DFT results

Task: estimate the PET-OMat-S (machine-learned potential) result for HfSi4C5 (space group P3m1) (remark: without LO-TO splitting).
Answer: highest zone-center phonon frequency 885 cm⁻¹

Task: estimate the PBEsol result for V<sub>2</sub>MoSe<sub>6</sub> (space group #136).
Answer: calculated band gap 0.00 eV

Task: estimate the LDA result for Ga<sub>2</sub>Se<sub>2</sub>Te (space group #160) (on the lattice of Sb2Se2Te) (remark: doubtful).
Answer: density of states within about 0.2 eV of the Fermi level 0.395 states/eV per atom

Task: estimate the PET-MAD-S 1.6 (machine-learned potential) result for Ga4AsP3 (space group P-43m) (-2.4% uniaxial strain along [110]).
Answer: volume 20.6 Å³ per atom

Q: What does LDA give for HfZrV<sub>2</sub>S<sub>8</sub> (space group #10) (spins ferromagnetic)?
A: The calculated band gap is 0.00 eV.

Q: What does PBE give for Mg<sub>3</sub>GaAs (space group #221)?
A: The density of states within about 0.2 eV of the Fermi level is 0.601 states/eV per atom, the shear modulus (Hill average) is 13.12 GPa, the Young's modulus (Hill average) is 34.82 GPa, the elastic constant C11 is 71.72 GPa, the elastic constant C12 is 14.31 GPa and the elastic constant C44 is 7.29 GPa.

Q: What does LDA give for WNbS<sub>3</sub>Se (space group #8) (remark: doubtful: it includes the strain energy of another functional's geometry)?
A: The formation energy is -1.16 eV per atom.

Task: estimate the PBEsol result for Ba<sub>2</sub>TiTaO<sub>6</sub> (space group #123) (+0.5% biaxial strain in the (001) plane).
Answer: density of states within about 0.2 eV of the Fermi level 0.216 states/eV per atom, energy relative to the unstrained cell 0.632 meV/atom and mean in-plane stress, positive in tension 1.914 GPa

Task: estimate the PET-OMat-S (machine-learned potential) result for Ru2CoCu (space group Pmm2).
Answer: volume 12.7 Å³ per atom

Task: estimate the PBE+U result for KCrW<sub>2</sub>O<sub>8</sub> (space group #12).
Answer: formation energy -2.22 eV per atom

Task: estimate the PET-OMAD-S (machine-learned potential) result for Si<sub>7</sub>C<sub>6</sub>Ge (space group #8).
Answer: volume 11.9 Å³ per atom

Task: estimate the LDA result for Sc<sub>3</sub>In<sub>2</sub>GaN<sub>6</sub> (space group #12).
Answer: density 6.431 g/cm³, mean distance to the nearest neighbour 2.183 Å, lattice constant a 10.03 Å, lattice constant b 4.462 Å, lattice constant c 6.324 Å and β of the conventional cell 109.0 °

Task: estimate the MACE-MPA-0+D3(BJ) (machine-learned potential) result for Ga<sub>2</sub>AlNAs<sub>2</sub> (space group #44) (remark: doubtful: it relaxed to a cell whose proportions differ from the given one's by over 8%).
Answer: volume 17.9 Å³ per atom

Task: estimate the MACE-MPA-0+D3(BJ) (machine-learned potential) result for wurtzite zinc sulfide (remark: without LO-TO splitting).
Answer: highest zone-center phonon frequency 332 cm⁻¹
When ZnS (F-43m) is measured, the highest zone-centre phonon is 278 cm⁻¹ (at 16 K, by Raman scattering).

Task: estimate the LDA result for cubic perovskite barium ruthenate (space group #221) (remark: doubtful).
Answer: net magnetic moment 0.03 μB per atom
As measured, it has a saturation moment per atom of 0.16 μB (3C cubic perovskite).

Q: What does PBEsol give for MnFe2 (space group C2/m) (-0.8% biaxial strain in the (010) plane)?
A: The volume is 10.3 Å³ per atom.

Task: estimate the PBEsol result for In<sub>2</sub>Al<sub>2</sub>As<sub>2</sub>SbP (space group #1) (P1 order with 67% unlike pairs) (remark: doubtful: it includes the strain energy of another functional's geometry).
Answer: energy relative to the Pm order -6.645 meV/atom

Q: What does LDA give for SnGeS<sub>2</sub> (space group #31)?
A: The hole mass (harmonic mean over directions) is 0.307 m_e.

Task: estimate the PBE result for Pt (platinum) (space group #225).
Answer: elastic constant C44 80.21 GPa, Poisson's ratio (Hill average) 0.380, longitudinal speed of sound in a polycrystal 4.048 km/s, transverse speed of sound in a polycrystal 1.781 km/s and elastic Debye temperature 239.3 K
In experiments on it, the C44 is 76.5 GPa (fcc), the Poisson's ratio is 0.38 (fcc), the longitudinal speed of sound is 4080 m/s (fcc, 293 K), the transverse speed of sound is 1730 m/s (293 K) and the Debye temperature is 225 K (fcc, 298 K).

Task: estimate the PBEsol result for IrRhAl2 (space group P4/mmm) (-1% biaxial strain in the (001) plane) (remark: without LO-TO splitting).
Answer: highest zone-center phonon frequency 432 cm⁻¹

Q: What does GFN1-xTB (tight binding) give for SnSi<sub>4</sub>Ge<sub>5</sub> (space group #119) (-3.6% biaxial strain in the (001) plane) (remark: without LO-TO splitting)?
A: The highest zone-center phonon frequency is 365 cm⁻¹.

Q: What does LDA give for TiNbAl<sub>6</sub> (space group #12)?
A: The density of states within about 0.2 eV of the Fermi level is 0.330 states/eV per atom.

Task: estimate the PBEsol result for Mg<sub>4</sub>SnGe (space group #123).
Answer: density 3.406 g/cm³, mean distance to the nearest neighbour 2.812 Å, lattice constant a 4.631 Å, lattice constant c 6.559 Å and mean distance from the Sn site to its 8 nearest neighbours 2.876 Å

Task: estimate the PBEsol result for Ge<sub>6</sub>Sn<sub>2</sub>Se<sub>7</sub>Te (space group #6) (+3% biaxial strain in the (001) plane).
Answer: volume 24.0 Å³ per atom